compound	symmetry	functional	result	observed
Ag2In2TeS3	C2	derived from AMSET without the carriers' screening of phonons (r²SCAN's bands fitted to HSE06's, with spin-orbit coupling), and from the phonons' Boltzmann equation (r²SCAN+rVV10)	peak n-type ZT at 600 K with the lattice thermal conductivity scaled from 300 K 0.65	-
Nb2SrO6	P21/c, No. 14	HSE06	calculated direct band gap 4.53 eV	band gap 4.18 eV (powder, UV-vis diffuse reflectance absorption edge)